Cs₂Sb₂O₅ (P1, no. 1) | DFT-r2SCAN | electron mass (at 9° from [1−10]): 1.1 m_e | electron mass (at 16° from [101]): 1.5 m_e | electron mass (at 21° from [01−1]): 2.8 m_e
RbPuNbO6 (C2) | r2SCAN shifted to the HSE06 gap | refractive index at long wavelengths: 1.84 | electronic permittivity: 3.38 | refractive index at 589 nm: 1.88 | birefringence at long wavelengths: 0.222 | birefringence at 589 nm: 0.237 | Abbe number: 25
osmium(IV) chloride (Cmmm, no. 65) | r2SCAN+rVV10 | Curie Weiss temperature: -69 K
CsSrTaSe₄ (P2₁/m, no. 11) | r2SCAN+rVV10 | mean Bader charge (Cs): 0.82 e | mean Bader charge (Sr): 1.54 e | mean Bader charge (Ta): 1.80 e | mean Bader charge (Se): -1.04 e
iodine(VII) fluoride (Aea2, no. 41) | r2SCAN+rVV10 | mean Bader charge (I): 4.09 e | mean Bader charge (F): -0.58 e
KCuTe (P-6m2) | r2SCAN+rVV10 | electron effective mass: 0.20 m_e
Y₃MgIr₈ (R3m, no. 160) | DFT-r2SCAN | mean Bader charge (Y): 1.75 e | mean Bader charge (Mg): 1.64 e | mean Bader charge (Ir): -0.86 e
SrCaSn(PO₄)₂ (P2₁/m, no. 11) | DFT-r2SCAN | volume: 14.4 Å³/atom
CaPu₂Cl₈ (C2/m, no. 12) | r2SCAN+rVV10 | nearest neighbours (Ca–Cl): 2.70 Å | nearest neighbours (Pu–Cl): 2.73 Å
TaNb₅W₂ (I4/mmm, no. 139) | DFT-r2SCAN | reflectance (450 nm): 55 % | reflectance (550 nm): 55 % | reflectance (633 nm): 56 % | reflectance (650 nm): 57 %
KPb₂CrBr₈ (P2/m, no. 10) | r2SCAN+U+rVV10 | nearest neighbours (Cr–Br): 2.53 Å | nearest neighbours (Pb–Br): 2.93 Å | nearest neighbours (K–Br): 3.11 Å
La₂Ni₃RuGa₄ (P-4m2, no. 115) | DFT-r2SCAN | absorption of a small sphere in water (400 to 700 nm): 19 μm²/μm³ | absorption of a small sphere in water (700 to 1350 nm): 4.8 μm²/μm³
La₂Pt₄Ga₃Sn (P-4m2, no. 115) | DFT-r2SCAN | interband ε2 (3 eV): 7.1 | interband ε2 (5 eV): 8.1
C10H18N2NiO8 (P21/c) | r2SCAN+rVV10 | field gradient Vzz (N): -7.32 ×10²¹ V/m² | field gradient's asymmetry (N): 0.09 | quadrupole coupling size (N): 3.62 MHz | highest NQR line (N): 2.79 MHz | field gradient Vzz (Ni): -2.33 ×10²¹ V/m² | field gradient's asymmetry (Ni): 0.06
BaPd2In (P63/mmc) | DFT-r2SCAN | formation energy: -0.69 eV/atom
CrTiGeO6 (P42nm) | r2SCAN+U | electron density of states mass: 10 m_e | effective density of conduction states at 300 K: 8.5e+20 per cm³ | distance to the next conduction band of its spin: 0.00 eV | hole mass: 1.9 m_e | hole density of states mass: 1.8 m_e | effective density of valence states at 300 K: 6.2e+19 per cm³
FeNi₂Pt₈ (C2/m, no. 12) | DFT-r2SCAN | states at the Fermi level per eV per atom of its element (Fe 3d): 0.55 | states at the Fermi level per eV per atom of its element (Ni 3d): 1.27 | states at the Fermi level per eV per atom of its element (Pt 5d): 0.68
Cu₆ZnGa₂ (C2/m, no. 12) | DFT-r2SCAN | reflectance (450 nm): 57 % | reflectance (550 nm): 67 % | reflectance (633 nm): 72 % | reflectance (650 nm): 73 %
C₆H₁₆Br₄Cu₂N₂ (P2₁/c, no. 14) | r2SCAN+rVV10 | volume: 10.8 Å³/atom [measured: volume 11.35 Å³/atom (293 K, diffraction)]
Fe₄Pd₁₅Zn (P4/mmm, no. 123) | DFT-r2SCAN | resistivity times mean free path along worst axis: 14.6 ×10⁻¹⁶ Ω m² | spin polarisation of current: 62 %
TaNb₁₂Sb₃ (Pmmm, no. 47) | DFT-r2SCAN | unscreened plasma energy of free electrons: 1.95 eV | least unscreened plasma energy over polarisations: 1.85 eV | lowest plasmon: 20.36 eV | plasmonic quality −ε1/ε2 at 633 nm: 0.02 | sunlight absorbed by an opaque piece: 37 % | daylight through a 10 nm film: 17 %
Cr₂Pd₈Ge (Immm, no. 71) | DFT-r2SCAN | field gradient Vzz (Cr): -0.70 ×10²¹ V/m² | field gradient's asymmetry (Cr): 0.16 | quadrupole coupling size (Cr): 2.54 MHz | highest NQR line (Cr): 1.27 MHz | field gradient Vzz (Ge): 9.39 ×10²¹ V/m² | field gradient's asymmetry (Ge): 0.34
Co2RhIr (P4mm) | DFT-r2SCAN | states at the Fermi level per eV per atom of its element (Co 3d): 1.13 | states at the Fermi level per eV per atom of its element (Rh 4d): 0.93 | states at the Fermi level per eV per atom of its element (Ir 5d): 0.89
Mg₄Ir₂In₅ (P2/m, no. 10) | DFT-r2SCAN | plasma frequency: 4.85 eV | rms Fermi velocity: 7.08 ×10⁵ m/s | resistivity times mean free path: 15.8 ×10⁻¹⁶ Ω m² | lowest plasma frequency: 4.36 eV | highest plasma frequency: 5.19 eV | resistivity times mean free path along best axis: 14.6 ×10⁻¹⁶ Ω m²
Ag2ZnGa3 (C2/m) | DFT-r2SCAN | resistivity times mean free path along worst axis: 13.6 ×10⁻¹⁶ Ω m²
Co3Si (Pm-3m) | DFT-r2SCAN | site moments (Co): 1.57 μB | site moments (Si): -0.06 μB
Pt₇Cu₄ (P1, no. 1) | DFT-r2SCAN | states at the Fermi level: 1.00 per eV per atom
Ba₃SrPa₂N₆ (C2/m, no. 12) | DFT-r2SCAN | field gradient Vzz (Sr): 10.2 ×10²¹ V/m² | field gradient's asymmetry (Sr): 0.77 | quadrupole coupling size (Sr): 75.1 MHz | highest NQR line (Sr): 11.9 MHz
Zr₅Mn₄Pt (P4/mmm, no. 123) | DFT-r2SCAN | magnetic moment: 0.00 μB/atom
KPuV₂O₈ (C2/m, no. 12) | r2SCAN+U | formation energy: -2.55 eV/atom
La5Pb3 (P63/mcm) | DFT-r2SCAN | magnetic moment: 0.37 μB/atom
Aurivillius-phase calcium bismuth tantalate (Cmc2₁, no. 36) | DFT-r2SCAN | mean Bader basin volume (Ca): 11.1 Å³ | mean Bader basin volume (Bi): 19.0 Å³ | mean Bader basin volume (Ta): 9.1 Å³ | mean Bader basin volume (O): 13.3 Å³